{"compound": "Ru4SiGe", "space_group": "Pmn21", "method": "PET-OMat-S (machine-learned potential)", "volume [Å³/atom]": 14}
{"compound": "GdGa2", "space_group": "P6/mmm", "system": "(10-11) surface, 10.8 Å film", "method": "DFT-r2SCAN", "work function [eV]": 4.0}
{"compound": "Br6 K3 La1(11-20) surface", "space_group": "R-3", "system": "4.1-Å-thick slab", "method": "DFT-PBEsol", "surface energy [J/m2]": 0.2}
{"compound": "As1 B8 N3 P4", "space_group": "Pmm2", "system": "Ge_{B} center (site 1 of 6), substitution level 1/32", "method": "DFT-HSE06", "substitution energy [eV]": 3.0}
{"compound": "Co1 Ni2 Pt2 Si4(11-20) surface", "space_group": "P3m1", "system": "7.8-Å-thick slab", "method": "vdW-DF2", "density of states within about 0.2 eV of the Fermi level [states/eV per atom]": 0.636}
{"compound": "Cl1 Cu1 Se1 Te1", "space_group": "P2_1/c", "method": "HSE06+D3", "theoretical band gap [eV]": 2.0}
{"compound": "N1 Sc1 Ti1", "space_group": "Pnma", "method": "DFT-r2SCAN", "theoretical band gap [eV]": 0.0}
{"compound": "Mo2 S7 Se1 V2", "space_group": "P1", "system": "P_{S} center (site 1 of 7), substitution level 1/14", "method": "MS-PBEl", "density of states within about 0.4 eV of the Fermi level [states/eV per atom]": 0.416}
{"compound": "Ti2Ni2GeSi", "space_group": "Pmc21", "system": "(010) surface, 14.0 Å film", "method": "DFT-PBEsol", "theoretical band gap [eV]": 0.0}
{"compound": "P1 V1", "space_group": "I4_1md", "method": "DFT-r2SCAN", "theoretical band gap [eV]": 0.0}
{"compound": "Cu1 Ti3(110) surface", "space_group": "P4/mmm", "system": "8.1-Å-thick slab", "method": "DFT-PBEsol", "surface energy [J/m2]": 2.0}
{"compound": "Ga3 In5 Se7 Te1", "space_group": "P3m1", "system": "Al_{In} center (site 5 of 5), substitution level 1/15", "method": "HISS", "theoretical widest gap near the Fermi level [eV]": 0.905, "theoretical gap between filled and empty levels [eV]": 0.905}
{"compound": "Ca1 Mg1 Sb2", "system": "(100) film, ~9 Å thick ({100} of the parent tetragonal lattice), outermost Mg replaced by Zn", "method": "HISS", "theoretical smallest direct gap [eV]": 0.754}
{"compound": "Sc3 Se1(001) surface", "space_group": "Cmcm", "system": "12.7-Å-thick slab", "method": "DFT-r2SCAN", "mean distance to the nearest neighbour [Å]": 2.765, "distance between the film's outermost nuclei [Å]": 11.77, "shortest distance between two atoms [Å]": 2.725}
{"compound": "F1 H1 Hg1 O1", "space_group": "P2_12_12_1", "system": "S_{O} center, substitution level 1/8", "method": "DFT (LDA)", "remark": "doubtful: it includes the strain energy of another functional's geometry", "substitution energy [eV]": 1.5}
{"compound": "HfAs", "space_group": "R3m", "system": "neutral C interstitial, 28-atom cell", "method": "DFT-HSE06", "density of states within about 0.4 eV of the Fermi level [states/eV per atom]": 0.207}
{"compound": "Ni6In2C", "space_group": "P4/mmm", "method": "PBEsol+DMFT", "largest lasting moment of a d shell in the paramagnet [μB]": 0.158, "largest instantaneous moment of a d shell [μB]": 1.024}
{"compound": "Br3 Cu1 K2", "space_group": "Pnma", "system": "neutral K_{i} center, 48 atoms per supercell, pure elements as reference", "method": "DFT-PBEsol", "remark": "doubtful", "defect formation energy [eV]": 1.0}
{"compound": "Hg1 S2 Se1 Zn2(11-20) surface", "space_group": "P3m1", "system": "9.9-Å-thick slab", "method": "DFT-HSE06", "theoretical band gap [eV]": 2.3}
{"compound": "Mo2 Nb1 Si8 W1", "space_group": "I4/mmm", "system": "neutral V_{Si} center (next to 1 Mo, 2 Nb, 5 Si and 2 W), 24 atoms per supercell, pure elements as reference", "method": "DFT-HSE06", "remark": "doubtful: it includes the strain energy of another functional's geometry", "defect formation energy [eV]": 3.4}
{"compound": "rock-salt SrO", "space_group": "Fm-3m", "system": "V substituting for Sr, 1 in 16", "method": "DFT-PBEsol", "lattice constant a [Å]": 5.078, "mean distance from the doped site to its 6 nearest neighbours [Å]": 2.351, "change in volume per atom [%]": -3.245}
{"compound": "S1 Se1 Sn2 Te2", "space_group": "C2/m", "system": "neutral S_{Sn} center (next to 2 Se and 4 Te), 36 atoms per supercell, pure elements as reference", "method": "SOGGA", "remark": "doubtful: it includes the strain energy of another functional's geometry", "defect formation energy [eV]": 1.6}
{"compound": "N1 Pt1 Zr3", "space_group": "Cmcm", "system": "neutral V_{Zr} center (14-fold site), supercell of 30 atoms", "method": "HSE03", "density of states within about 0.4 eV of the Fermi level [states/eV per atom]": 0.535}
{"compound": "Ba4Ga3Ge", "space_group": "Pmm2", "system": "neutral Ge-on-Ga antisite (site 2 of 3), 32-atom cell, from the pure elements", "method": "DFT-PBEsol", "defect formation energy [eV]": -0.5}
{"compound": "Cs4 F3 H1", "space_group": "Pm-3m", "system": "neutral V_{Cs} center (next to 6 F), 32 atoms per supercell, pure elements as reference", "method": "AM05", "remark": "doubtful: it includes the strain energy of another functional's geometry", "defect formation energy [eV]": 3.0}
{"compound": "V2MnMo", "space_group": "P4/mmm", "method": "PET-OMat-S (machine-learned potential)", "volume [Å³/atom]": 13}
{"compound": "Co1 Ir1 Ni1 Pd1 Si2", "space_group": "Pmm2", "method": "DFT-HSE06", "density of states within about 0.4 eV of the Fermi level [states/eV per atom]": 0.432, "energy of mixing from IrPdNi2Si2 and IrPdCo2Si2 in the P4mm structure [meV/atom]": 110.4}
{"compound": "Hg1 S2 Te3 Zn4", "space_group": "R3m", "system": "neutral Te_{Hg} center, 40 atoms per supercell, pure elements as reference", "method": "DFT-PBEsol", "defect formation energy [eV]": 1.9}
{"compound": "Ba2 Nb1 O6 Ta1", "space_group": "Fm-3m", "system": "In_{Ta} center, substitution level 1/4", "method": "optB88-vdW", "remark": "doubtful", "density of states within about 0.4 eV of the Fermi level [states/eV per atom]": 0.327}
{"compound": "tetragonal YNbO4", "space_group": "I41/a", "method": "HSE12", "theoretical smallest direct gap [eV]": 6.235, "observed": "YNbO4 (monoclinic fergusonite, C2/c): band gap = 4.55 eV (powder, UV-vis diffuse reflectance)"}
{"compound": "Ag3 As1 S4(100) surface", "space_group": "I-42m", "system": "8.4-Å-thick slab", "method": "DFT-PBEsol", "electron affinity [eV]": 5.2}
{"compound": "C1 In2 N1 V4", "space_group": "P-3m1", "system": "Si_{C} center, substitution level 1/4", "method": "DFT-PBEsol", "density of states within about 0.4 eV of the Fermi level [states/eV per atom]": 0.805}